Calculated properties

stannite ZnCu₂SiTe₄ (space group I4̄2m) by r2SCAN+rVV10 => formation energy -0.21 eV per atom
rhombohedral Ga₂Ti₄C₃ (space group R3̄m) by PBEsol => formation energy -0.77 eV per atom
orthorhombic InNiLa₂ (space group Cmcm) by r2SCAN => formation energy -0.44 eV per atom
beta-Cu₄BaS₃ by r2SCAN => formation energy -0.79 eV per atom
NaCaAs (space group P4/nmm) by r2SCAN => formation energy -1.02 eV per atom
monoclinic ZrCeSi₂ (space group P2₁/m) by r2SCAN => formation energy -0.81 eV per atom
cubic AgCu₄La (space group F4̄3m) by r2SCAN => formation energy -0.15 eV per atom
tetragonal Ga₄Th₃ (space group P4̄m2) by PBE => formation energy -0.56 eV per atom
CaLu2S4 (space group Imma) by r2SCAN => formation energy -2.35 eV per atom
BaY2O4 (space group Pnma) by r2SCAN => formation energy -3.58 eV per atom
tetragonal Au₃Pd₃Hf₂ (space group P4̄m2) by r2SCAN => formation energy -0.69 eV per atom
tetragonal Ta₂Se (space group P4/nmm) by PBE => formation energy -0.45 eV per atom
hexagonal Al₆NdLa₂ (space group P6/mmm) by r2SCAN => formation energy -0.51 eV per atom
rhombohedral PtAc₂ (space group R3̄m) by r2SCAN => formation energy -0.90 eV per atom
monoclinic BaTlOBr (space group P2₁/m) by rev-vdW-DF2 => formation energy -1.82 eV per atom
tetragonal BiTh₂Sb₃ (space group P4̄m2) by r2SCAN+rVV10 => formation energy -0.89 eV per atom
tetragonal Ni₂ErAs₂ (space group I4/mmm) by r2SCAN => formation energy -0.80 eV per atom
rhombohedral Ni₂YLa₂ (space group R3̄), nonmagnetic calculation by r2SCAN => formation energy -0.24 eV per atom
monoclinic TaTiSe₄ (space group Cm) by r2SCAN+rVV10 => formation energy -1.05 eV per atom
Be4B6O12Te (space group I-43m) by r2SCAN => formation energy -2.53 eV per atom
tetragonal ScOCl (scandium oxychloride) (space group P4/nmm) by HSE06+D3 => formation energy -3.15 eV per atom [experiment: ScOCl (Pmmn): formation enthalpy = -957.3 kJ/mol, or -3.307 eV/atom (298 K)]
rhombohedral NpYO₄ (space group R3̄m) by r2SCAN => formation energy -3.64 eV per atom
rhombohedral RhEuSr₃O₆ (space group R3̄c) by r2SCAN => formation energy -2.65 eV per atom
α-GaO(OH) (space group Pnma) by r2SCAN => formation energy -1.72 eV per atom [experiment: formation enthalpy = -705.1 kJ/mol, or -1.827 eV/atom (powder, from solubility measurements and heat-capacity entropy)]
orthorhombic WLaO₄Cl (space group Pnma) by r2SCAN+rVV10 => formation energy -2.93 eV per atom
monoclinic CdTl₂Cl₄ (space group C2/c) by r2SCAN+rVV10 => formation energy -1.30 eV per atom
hexagonal Ir₃ErB₂ (space group P6/mmm) by r2SCAN => formation energy -0.77 eV per atom
BiTeI (space group P3m1) by r2SCAN+rVV10 => formation energy -0.41 eV per atom [experiment: formation enthalpy = -82.58 kJ/mol (298 K, EMF data of Aliev and Babanly 2008)]
rhombohedral InRh₃Ba₂ (space group R3̄m) by r2SCAN => formation energy -0.34 eV per atom
monoclinic YCBr (space group C2/m) by optB86b-vdW => formation energy -1.18 eV per atom
zircon-type holmium orthophosphate by r2SCAN => formation energy -3.32 eV per atom [experiment: formation enthalpy = -1972 kJ/mol (powder, 298.15 K, oxide-melt solution calorimetry)]
LaGd2Al4 (space group Immm) by r2SCAN => formation energy -0.45 eV per atom